Computed values

| Crystal | Symmetry | Case | expt. | Theory | Remark | Result |
|---|---|---|---|---|---|---|
| In1 Si1 Te3 | - | two-dimensional crystal | - | HSEsol | - | theoretical width of the largest electronic gap close to EF 1.448 eV; theoretical gap between the highest occupied and lowest unoccupied levels 1.448 eV |
| Ca1 Ni2 O5 | Pmmn | Pt_Ni, 1 of 8 replaced | - | vdW-DF-C09 | - | electronic density of states near the Fermi level (within about 0.4 eV) 0.533 states/eV per atom; spin polarisation in the vicinity of the Fermi level -13.18 %; total spin moment per cell 5.402 μB; largest local spin magnetic moment μ_spin 0.641 μB |
| Al3 As2 P1(100) surface | I-4m2 | 4.0 Å slab | - | BLYP | - | E_vac − E_VBM 5.25 eV |
| B2 Mo1 Nb2 W1 | Pm | - | - | TM | doubtful: it includes the strain energy of another functional's geometry | energy relative to the composition-weighted average of NbMoB and NbWB in their Cmcm forms -1.511 meV/atom |
| Er2 O2 Se1 | P-3m1 | - | volume = 16.79 Å³/atom (diffraction) | DFT (r2SCAN) | doubtful: the cell isn't fully relaxed | average volume per atom 16.9 Å^3/atom |
| Mo1 Nb1 W2 | F-43m | Ti_W (next to 4 Mo and 4 W), 1 of 16 replaced | - | DFT (r2SCAN) | - | electronic density of states near the Fermi level (within about 0.4 eV) 0.508 states/eV per atom |
| Al3 Cu1 Pt1 | P3m1 | - | - | DFT-PBEsol | - | average volume per atom 15.3 Å^3/atom |
| Cu1 P1 Zr4 | P4/mcc | - | - | hybrid DFT (HSE06) | - | electronic density of states near the Fermi level (within about 0.4 eV) 0.679 states/eV per atom |
| Nb1 P1 V1 | P31m | Mo_V, 1 of 9 replaced | - | r2SCAN+rVV10 | - | electronic density of states near the Fermi level (within about 0.4 eV) 0.518 states/eV per atom |
| Te2 Ti1 | P6₃mc | Bi_Te (site 1 of 2), 1 of 16 replaced | - | r2SCAN+D3(BJ) | - | ΔE_sub 1.39 eV |
| Be2SnGeP4 | I-4 | (100) surface, 10.5 Å film | - | DFT (r2SCAN) | doubtful: the cells may differ in a second way, such as a distortion that only some of them made, so their differences needn't come from the stated change | E_vac − E_VBM 5.19 eV |
| Pd4 Rh1 Zn5 | P4/mmm | - | - | DFT (LDA) | - | electronic density of states near the Fermi level (within about 0.2 eV) 0.276 states/eV per atom |
| Hf1 S1 Te1 | P2₁/m | N_S, 1 of 8 replaced | - | HSE06+D3(BJ) | doubtful: it includes the strain energy of another functional's geometry | ΔE_sub 0.89 eV |
| Nb1 O4 V1 | Pmma | W_Nb, 1 of 4 replaced | - | DFT-PBEsol | doubtful: the moment doesn't fit the electron count, so bands are partly filled on this k-mesh | electronic density of states near the Fermi level (within about 0.4 eV) 0.391 states/eV per atom; spin polarisation in the vicinity of the Fermi level 22.37 %; total spin moment per cell 7.941 μB; largest local spin magnetic moment μ_spin 1.246 μB |
| rocksalt NpSe | - | - | ordered moment = 1.3 μB (for Np) | DFT (LDA) | - | electronic density of states near the Fermi level (within about 0.2 eV) 3.917 states/eV per atom; Fermi-surface average of vF 0.905 10⁵ m/s; spin polarisation in the vicinity of the Fermi level 84.32 %; largest local spin magnetic moment μ_spin 3.546 μB |
| In2GaPAs2 | Pm | neutral In-on-Ga antisite (next to 3 As and 1 P), 24-atom cell, from the pure elements | - | DFT-PBEsol | - | ΔEf 0.16 eV |